Simulation summary

Formula  Space group  Case  measured  Functional  Remark  Result
zirconium telluride Zr3Te2  No. 139  (001) facet  -  r2SCAN+D4  -  work function 4.2 eV
yttrium indium selenide Y4InSe3  No. 139  -  -  phonons alone in r2SCAN, at 300 K  -  mean free path of electrons at 300 K in r2SCAN, with any correction for spin-orbit coupling 11.3 nm; phonon-limited resistivity at 300 K in r2SCAN, with any correction for spin-orbit coupling 30.31 μΩ cm
c-BP  -  -  BP (F-43m): smallest direct gap = 4.25 eV (film, photo- and electroreflectance)  HSE  -  theoretical least direct gap 4.34 eV
magnesium mercury tin arsenide MgHgSn2As4  No. 82  -  -  r²SCAN  -  electron-phonon coupling λ with 0.1 holes per atom in r2SCAN 0.44; logarithmic mean energy of the phonons that couple with 0.1 holes per atom in r2SCAN 8.1 meV; superconducting temperature by anisotropic theory with 0.1 holes per atom in r2SCAN 0.5 K; superconducting temperature with 0.1 holes per atom in r2SCAN 0.5 K
Ba-Ag-Ga compound Ba8AgGa2  No. 12  -  -  r2SCAN+rVV10  -  shear modulus 9 GPa; Young's modulus 22 GPa
barium niobium oxide BaNb2O6  No. 55  -  -  r²SCAN  -  lattice thermal conductivity along a at 300 K by the Boltzmann equation in r2SCAN 2.20 W/(m K); lattice thermal conductivity along b at 300 K by the Boltzmann equation in r2SCAN 1.89 W/(m K); lattice thermal conductivity along c at 300 K by the Boltzmann equation in r2SCAN 6.88 W/(m K); free path beyond which half of the heat is carried at 300 K by the Boltzmann equation in r2SCAN 5.4 nm; mean lattice thermal conductivity with one isotope of each element at 300 K by the Boltzmann equation in r2SCAN 3.66 W/(m K); share of the heat-carrying phonons' scattering that is by four-phonon collisions at 300 K by the Boltzmann equation in r2SCAN 9.6 %
F6 Hg2 Mg2 O1  No. 227  -  -  HSE  -  theoretical band gap 2.9 eV
zirconium tantalum nitride Zr4TaN4  No. 87  -  -  r²SCAN  -  resistivity at 300 K 40 μΩ cm
As2 Se2 Te1  No. 12  -  As2 Se2 Te1 (amorphous): optical gap = 1.01 eV (optical absorption edge)  HSE  -  theoretical band gap 0.8 eV
Cu3TaTe3S  R3m  (10-11) surface  -  r2SCAN+rVV10  may be polar  surface energy 0.7 J/m2
S3 Sc4 Se1  No. 65  -  -  r²SCAN  -  magnetic moment 0.0 μB/atom
calcium chromium sulfide Ca3CrS5  No. 193  (10-10) facet  -  r²SCAN  -  work function 3.1 eV
Sc-Zr compound ScZr3  No. 194  -  -  r²SCAN  -  magnetic moment 0.0 μB/atom
hafnium nitride Hf4N3  No. 166  spin-orbit: if heavy  -  the Boltzmann equation for a metal (on r2SCAN's electron-phonon coupling, with PBEsol's spin-orbit correction)  -  phonon-limited resistivity at 300 K in r2SCAN, with any correction for spin-orbit coupling 35.96 μΩ cm; phonon-limited resistivity at 300 K along the best direction 28.18 μΩ cm; ratio of the highest to the lowest resistivity by direction 1.48; mean free path of electrons at 300 K in r2SCAN, with any correction for spin-orbit coupling 4.6 nm; Drude lifetime of the electrons at 300 K in r2SCAN, with any correction for spin-orbit coupling 7.8 fs; resistivity at 300 K of a square wire 8 nm wide in r2SCAN, with any correction for spin-orbit coupling 44.5 μΩ cm
tantalum gallium carbide Ta5Ga2C3  No. 166  -  -  r²SCAN  -  volume 14 Å³/atom
Mn3PtN antiperovskite  -  -  -  r²SCAN  -  formation energy -0.7 eV/atom
Ag1 Cs1 O8 Se2  No. 12  -  -  phonons at Γ and the response to a field (r2SCAN)  -  static permittivity, as AMSET was given it 7.5; polar phonon's effective energy 22 meV
potassium cerium gold sulfide KCeAuS3  No. 63  -  -  a photodiode's simulation (drift-diffusion, with HSE06's gap and AMSET on r2SCAN's bands)  -  saturation current density 18.7 A/cm²
barium indium oxide Ba8In8O19  No. 8  -  -  r2SCAN+rVV10  -  density 6.42 g/cm³; energy above competing phases 22 meV/atom; cohesive energy 5.00 eV/atom
Tl2BeCl4  Pnma  carriers: electrons  -  HSE  -  least vertical distance from the electrons' band to the next, near its edge, in HSE06, up to 5 eV 0.00 eV
InSn2I5  I4/mcm  (001) surface  -  r2SCAN+rVV10  -  surface energy 0.2 J/m2
B1 F5 Ni1  No. 15  -  -  r²SCAN  -  density 3.38 g/cm³; energy above competing phases 4 meV/atom; cohesive energy 4.82 eV/atom
K2AuP  Cmcm  -  -  r²SCAN  -  electronic permittivity by r2SCAN 6.16
Ag2InGaSe4  I-4  (101) surface  -  r2SCAN+rVV10  -  surface energy 0.5 J/m2